First-principles data

HSE run on polar orthorhombic hafnium dioxide, diffusion of interstitial vanadium, charge state +5 finished: migration energy along [0 0 1] = 2.18 eV
DD-RSH-CAM run on ZrO2 [Pca21], Mo on Zr's site (remark: further charges may be stable) finished: E_ZPL (electron capture, initial charge +1) = 3.53 eV, reorganization energy for electron capture by the q = +1 defect = 1.06 eV, avg. phonon energy (e⁻ capture at q = +1) = 79 meV, lower bound on the HR factor for electron capture at charge +1 = 13.4, classical nonradiative multiphonon (NMP) barrier for electron capture in charge state +1 = 1.44 eV, Eem (radiative e⁻ capture, initial charge +1) = 2.47 eV
r2SCAN with HSE06 band edges run on CuIn2PS2 [#119], substitutional Mg on the Cu site finished: (0/1+) charge transition level above the VBM = 0.97 eV, donor ionization energy (0/1+) = 0.01 eV
HSE run on α-aluminium oxide [#167], F–Hf defect pair (F_O–Hf_Al) finished: binding energy of the complex (positive if bound) for Fermi energy at the valence band edge = -0.57 eV, binding energy of the complex (positive if bound) for Fermi energy at mid-gap = -0.57 eV, binding energy of the complex (positive if bound) for neutral pair from neutral constituents = 1.93 eV
r2SCAN with HSE06 band edges run on K2NiF4-type C2S, substitutional As on the Si site, Δμ at the growth limit of lowest defect ΔHf finished: formation energy ΔEf with the Fermi level at the center of the bandgap = 1.24 eV
r²SCAN run on cubic SrVO3 [Pm-3m] finished: mean atomic volume = 11 Å^3/atom; vs experiment: volume 11.32 Å³/atom (diffraction)
r2SCAN with HSE06 band edges run on ordered Mg0.125Cd0.875O [#156], substitutional Pr on the Cd site, 3d position, fractional coordinates 0.5, 0.5, 0.99 (remark: Its formation energy is below zero at every Fermi level, so either the crystal takes up this defect in bulk, or a competing phase that would limit it isn't listed; 4f levels left out) finished: (0/1+) charge transition level above the VBM = 1.44 eV, donor ionization energy (0/1+) = 0.02 eV
RPA+ on r2SCAN's orbitals run on wurtzite aluminium nitride, diffusion of interstitial Zn, charge state 0 (remark: this method missed its lab check) finished: diffusion barrier in the (0 0 1) plane = 0.47 eV
r2SCAN+rVV10 with HSE06 band edges run on ordered W0.5Mo0.5S2 [#35], interstitial S, Δμ at the growth limit of lowest defect ΔHf (remark: further charges may be stable) finished: formation energy E_f of the defect with charge 0 for a Fermi level at the top of the valence band = 2.77 eV, formation energy E_f of the defect with charge -1 for a Fermi level at the top of the valence band = 4.90 eV, formation energy E_f of the defect with charge -2 for a Fermi level at the top of the valence band = 6.79 eV
r²SCAN run on Ni3Sn4 [R-3m], (01-12) surface, ending in Sn over Sn finished: WF = 4.3 eV
r2SCAN with HSE06 band edges run on CaGeSiO5 [#15], substitutional Al on the Si site (remark: further charges may be stable) finished: acceptor ionization energy (1-/0) = 1.41 eV, (1-/0) charge transition level below the CBM = 4.31 eV
r2SCAN with HSE06 band edges run on Sc2W3O12 (scandium tungstate) [#60], H interstitial, Δμ at the growth limit of lowest defect ΔHf finished: formation energy ΔEf with the Fermi level at the center of the bandgap = 0.52 eV